Crystal	Symmetry	Case	Theory	Remark	top zone-centre optical mode [cm-1]	observed
Hg₄SSeTe₂	I-42m	+2.4% uniaxial strain along [110]	PBEsol	without LO-TO splitting	229	-
wurtzite-derived Mg₂PN₃	-	-1% uniaxial strain along [001]	PBEsol	without LO-TO splitting	985	-
BaSr₄N₂Te₂	C2/m	-	MACE-MPA-0 (machine-learned potential)	without LO-TO splitting	373	-
MoSi2-type Ti₂Zn	-	-	HISS	without LO-TO splitting	327	-
CuHf₂Sb₃	P-4m2	-	PBEsol	without LO-TO splitting	176	-
HgAsP	R3m	-	r2SCAN	without LO-TO splitting	427	-
A15 V3Ir	Pm-3n	+3.6% biaxial strain in the (111) plane, other dimensions held	HSE06	without LO-TO splitting	292	-
AgHg₂InSe₃S	Cm	-	r2SCAN	without LO-TO splitting	287	-
AuCuGa2O4	P-6m2	at 4 GPa	PET-OMAD-S (machine-learned potential)	without LO-TO splitting	741	-
BiSBr	P3m1	-	LDA	without LO-TO splitting	262	BiSBr (Pnma): highest zone-centre phonon 286.7 cm⁻¹ (Raman spectroscopy)
ScInAl₂N₄	P-4m2	-	PET-OMat-S (machine-learned potential)	without LO-TO splitting	712	-
YNbO₄	Cmcm	-	PBEsol	without LO-TO splitting	881	YNbO4 (M fergusonite (monoclinic), C2/c): highest zone-centre phonon 815 cm⁻¹ (powder, Raman-active modes only, Raman spectroscopy)
Hg₄CdS₃Se₂	I4mm	-	r2SCAN	without LO-TO splitting	244	-
LaZr₃N₄	Cmmm	-	PBEsol	without LO-TO splitting	590	-
GaBr₂I	C2/m	at 1 GPa	HSE06+D3	without LO-TO splitting	316	-
TiNiPd₂	P4/mmm	at 9 GPa	EAM (force field)	without LO-TO splitting	309	-
LaPtBiO₆	P312	-	MACE-MPA-0 (machine-learned potential)	without LO-TO splitting	574	-
K3NaS4O10	Pm	-	r²SCAN+D3(BJ)	without LO-TO splitting	1198	-
InSn₇	I-42m	-	PBEsol	without LO-TO splitting	141	-
ordered CdS₀.₂₅Se₀.₇₅	R3m	+2% biaxial strain in the (0001) plane	Stillinger-Weber (force field)	without LO-TO splitting	349	-
Ni₄ZnAs₃	P-6m2	-	PBEsol	without LO-TO splitting	315	-
CsRbMg₂P₂	P4mm	-	PET-OMAD-S (machine-learned potential)	without LO-TO splitting	325	-
Y₂CuIn	Fm-3m	-	HSE06	without LO-TO splitting	152	-
Nb₅Ir	Cmmm	on the lattice of V5Ir	PBEsol	without LO-TO splitting	364	-
MgLaAg2	R-3m	-	HSE06	without LO-TO splitting	220	-
B4N2PAs	P3m1	-	r2SCAN	without LO-TO splitting	1041	-
CaMgPH	R-3m	-1% biaxial strain in the (11-20) plane	PBEsol	without LO-TO splitting	1132	-
AgAlTe₂	P-4m2	-	PET-OMAD-S (machine-learned potential)	without LO-TO splitting	334	-
Pd3Cu	Pm-3m	-	rev-vdW-DF2	without LO-TO splitting	232	-
ZrCoZnIn	F-43m	-	PBEsol	without LO-TO splitting	215	-
CsBrCl₂	R-3m	-	PBEsol	without LO-TO splitting	273	-
InGa₂B₂P₅	R3m	at 1.5 GPa	PBEsol	without LO-TO splitting	726	-